DFT results

## ordered NiGe₀.₅Si₀.₅ in #26, biaxial ε∥ = -1.2%, (001) plane
PBEsol results
a: 3.383 Å
lattice constant b: 5.558 Å
c-axis lattice parameter: 5.254 Å
D_calc: 7.331 g cm⁻³
mean distance to the closest neighbouring atom: 2.290 Å
shortest Ge–neighbor distance in the first coordination shell: 2.314 Å

## LaYGa₂O₆ in #123
PBEsol results
a: 5.418 Å
c-axis lattice parameter: 3.823 Å
D_calc: 6.855 g cm⁻³
mean distance to the closest neighbouring atom: 2.070 Å

## K2TlGaBr6 in Fm-3m
PBEsol results
a: 11.12 Å
D_calc: 4.017 g cm⁻³
mean distance to the closest neighbouring atom: 2.867 Å

## TaWCo₃Cu in #160
LDA results
a: 4.687 Å
c-axis lattice parameter: 11.23 Å
D_calc: 14.11 g cm⁻³
mean distance to the closest neighbouring atom: 2.431 Å

## PdNi2 in I4/mmm, no spin
PBE results
a: 2.675 Å
c-axis lattice parameter: 10.39 Å
D_calc: 9.997 g cm⁻³
mean distance to the closest neighbouring atom: 2.502 Å

## CSiO₄ in #109, +1.2% uniaxial deformation along [110]
r²SCAN results
a: 5.506 Å
c-axis lattice parameter: 7.509 Å
D_calc: 3.038 g cm⁻³
mean distance to the closest neighbouring atom: 1.412 Å
shortest C–neighbor distance in the first coordination shell: 1.160 Å
longest C–neighbour distance in the first coordination sphere: 1.160 Å

## Hf₂NbVN₄ in #12, -0.8% uniaxial deformation along [010]
PBEsol results
a: 10.20 Å
lattice constant b: 3.092 Å
c-axis lattice parameter: 5.405 Å
D_calc: 11.03 g cm⁻³
mean distance to the closest neighbouring atom: 2.161 Å
shortest N–neighbor distance in the first coordination shell: 2.146 Å

## ZnSnO₃ in #155, at 7.5 GPa
PBEsol results
a: 5.219 Å
c-axis lattice parameter: 13.97 Å
D_calc: 7.017 g cm⁻³
mean distance to the closest neighbouring atom: 2.008 Å
shortest O–neighbor distance in the first coordination shell: 1.996 Å
longest O–neighbour distance in the first coordination sphere: 2.229 Å

## Nb2InC MAX phase in P63/mmc
r²SCAN results
a: 3.182 Å
c-axis lattice parameter: 14.44 Å
D_calc: 8.197 g cm⁻³
mean distance to the closest neighbouring atom: 2.401 Å
shortest In–neighbor distance in the first coordination shell: 3.040 Å
longest In–neighbour distance in the first coordination sphere: 3.182 Å
experiment: a = 3.17 Å (MAX phase), density = 8.3 g/cm³

## ordered In₀.₂₅Al₀.₇₅P₀.₅As₀.₅ in #25, at 1.5 GPa
r²SCAN results
a: 3.980 Å
lattice constant b: 3.993 Å
c-axis lattice parameter: 11.30 Å
D_calc: 3.768 g cm⁻³
mean distance to the closest neighbouring atom: 2.412 Å
shortest Al–neighbor distance in the first coordination shell: 2.372 Å

## TiTaNb2Co4 in Amm2
PBEsol results
a: 4.145 Å
lattice constant b: 6.536 Å
c-axis lattice parameter: 7.888 Å
D_calc: 10.11 g cm⁻³
mean distance to the closest neighbouring atom: 2.522 Å
shortest Ti–neighbor distance in the first coordination shell: 2.501 Å

## AuNiSe₂ in #38, at 1.5 GPa
PBEsol results
a: 16.99 Å
lattice constant b: 3.831 Å
c-axis lattice parameter: 7.464 Å
D_calc: 8.482 g cm⁻³
mean distance to the closest neighbouring atom: 2.376 Å
shortest Se–neighbor distance in the first coordination shell: 2.304 Å

## La₅YO₉ in #8, biaxial ε∥ = -1.2%, (010) plane
PBEsol results
a: 19.82 Å
lattice constant b: 3.918 Å
c-axis lattice parameter: 5.921 Å
D_calc: 6.696 g cm⁻³
mean distance to the closest neighbouring atom: 2.343 Å
shortest O–neighbor distance in the first coordination shell: 2.215 Å

## Sr₂Ti₂O₃Se₃ in #65, at 4.5 GPa
PBE results
a: 7.524 Å
lattice constant b: 9.320 Å
c-axis lattice parameter: 5.102 Å
D_calc: 5.160 g cm⁻³
mean distance to the closest neighbouring atom: 2.336 Å
shortest O–neighbor distance in the first coordination shell: 1.922 Å

## Ba₂SI₂ in #72, +1.5% uniaxial deformation along [010]
PBE results
a: 8.632 Å
lattice constant b: 13.69 Å
c-axis lattice parameter: 7.822 Å
D_calc: 4.027 g cm⁻³
mean distance to the closest neighbouring atom: 3.221 Å
shortest Ba–neighbor distance in the first coordination shell: 2.991 Å

## ordered Sn₀.₁Ge₀.₉ in #44, -0.8% uniaxial deformation along [001]
PBEsol results
a: 4.081 Å
lattice constant b: 20.42 Å
c-axis lattice parameter: 5.716 Å
D_calc: 5.387 g cm⁻³
mean distance to the closest neighbouring atom: 2.469 Å
shortest Ge–neighbor distance in the first coordination shell: 2.452 Å

## SrCoOS in #47, at 4 GPa
PBE results
a: 3.896 Å
lattice constant b: 4.028 Å
c-axis lattice parameter: 4.438 Å
D_calc: 4.639 g cm⁻³
mean distance to the closest neighbouring atom: 2.229 Å
shortest S–neighbor distance in the first coordination shell: 2.219 Å

## TiTa in #156
PBEsol results
a: 2.886 Å
c-axis lattice parameter: 14.48 Å
D_calc: 10.91 g cm⁻³
mean distance to the closest neighbouring atom: 2.870 Å
minimum distance from Ti to any other atom: 2.836 Å

## CsW₃Cl₉ in #147, biaxial ε∥ = +1.6%, (0001) plane
r²SCAN results
a: 9.807 Å
c-axis lattice parameter: 8.497 Å
D_calc: 4.709 g cm⁻³
mean distance to the closest neighbouring atom: 2.515 Å
shortest Cs–neighbor distance in the first coordination shell: 3.517 Å
longest Cs–neighbour distance in the first coordination sphere: 3.518 Å

## ReMoN₂O₂ in #7, at 4 GPa
PBE results
a: 4.984 Å
lattice constant b: 4.765 Å
c-axis lattice parameter: 5.216 Å
D_calc: 9.462 g cm⁻³
mean distance to the closest neighbouring atom: 2.011 Å
shortest Mo–neighbor distance in the first coordination shell: 2.016 Å

## ordered W₀.₅Mo₀.₅S₀.₂₅Se₁.₇₅ in #8, biaxial ε∥ = +0.75%, (100) plane
PBE+D3(BJ) results
a: 25.96 Å
lattice constant b: 3.286 Å
c-axis lattice parameter: 5.690 Å
D_calc: 8.026 g cm⁻³
mean distance to the closest neighbouring atom: 2.502 Å
shortest W–neighbor distance in the first coordination shell: 2.414 Å

## V₂S₅ in #139
PBE results
a: 6.132 Å
c-axis lattice parameter: 10.89 Å
D_calc: 2.126 g cm⁻³
mean distance to the closest neighbouring atom: 2.204 Å
minimum distance from V to any other atom: 2.152 Å
experiment: V2S5 (phase not stated): density = 3 g/cm³ (specific gravity)

## Zr₉Cr₃ReC in #194
PBE results
a: 8.440 Å
c-axis lattice parameter: 8.323 Å

## Ga₂NP in #160
PBEsol results
a: 3.510 Å
c-axis lattice parameter: 17.49 Å
D_calc: 4.923 g cm⁻³
mean distance to the closest neighbouring atom: 2.065 Å

## NbRu2IrO8 in Cmm2, -1% uniaxial strain along [001]
LDA results
a: 6.438 Å
lattice constant b: 6.564 Å
c-axis lattice parameter: 5.987 Å
D_calc: 8.076 g cm⁻³
mean distance to the closest neighbouring atom: 1.943 Å
shortest Ru–neighbor distance in the first coordination shell: 1.908 Å

## Ti2Te3S, sheet
PBEsol results
a: 3.403 Å
lattice constant b: 6.272 Å
mean distance to the closest neighbouring atom: 2.573 Å
z_max − z_min of the atomic positions: 3.800 Å
shortest S–neighbor distance in the first coordination shell: 2.372 Å
longest S–neighbour distance in the first coordination sphere: 2.382 Å

## Rb2WCl6 in Fm-3m
PBE results
remark: doubtful
a: 10.19 Å
experiment: a = 10.02 Å (synchrotron powder X-ray diffraction)

## ordered Ta₀.₆Nb₀.₄C in #8
PBEsol results
a: 12.59 Å
lattice constant b: 3.026 Å
c-axis lattice parameter: 5.965 Å
D_calc: 11.55 g cm⁻³
mean distance to the closest neighbouring atom: 2.252 Å
interaxial angle β in the conventional cell: 94.04 deg

## ordered Hg₀.₅Zn₀.₅Se₀.₅Te₀.₅ in #3
PBEsol results
a: 7.320 Å
lattice constant b: 4.283 Å
c-axis lattice parameter: 9.616 Å
D_calc: 7.809 g cm⁻³
mean distance to the closest neighbouring atom: 2.551 Å
interaxial angle β in the conventional cell: 90.40 deg

## Hg3S2Se in P3m1, at 6 GPa
PBE results
a: 4.159 Å
c-axis lattice parameter: 10.23 Å
D_calc: 8.072 g cm⁻³
mean distance to the closest neighbouring atom: 2.531 Å
shortest Hg–neighbor distance in the first coordination shell: 2.501 Å
longest Hg–neighbour distance in the first coordination sphere: 2.620 Å

## Pb₂FeNbO₆ in #123, +2% uniaxial deformation along [001]
PBE results
remark: not the ground state
a: 3.969 Å
c-axis lattice parameter: 8.367 Å
D_calc: 8.306 g cm⁻³
mean distance to the closest neighbouring atom: 2.132 Å
shortest Fe–neighbor distance in the first coordination shell: 1.984 Å
longest Fe–neighbour distance in the first coordination sphere: 2.174 Å
experiment: unstrained PbNb0.5Fe0.5O3 (alloy, rhombohedral perovskite, R3m): density = 8.47 g/cm³ (ceramic, 298 K, X-ray density, X-ray diffraction)

## PdNiAu₂Sn₄ in #164
PBEsol results
a: 4.129 Å
c-axis lattice parameter: 10.85 Å
D_calc: 10.72 g cm⁻³
mean distance to the closest neighbouring atom: 2.661 Å
shortest Sn–neighbor distance in the first coordination shell: 2.633 Å
longest Sn–neighbour distance in the first coordination sphere: 2.815 Å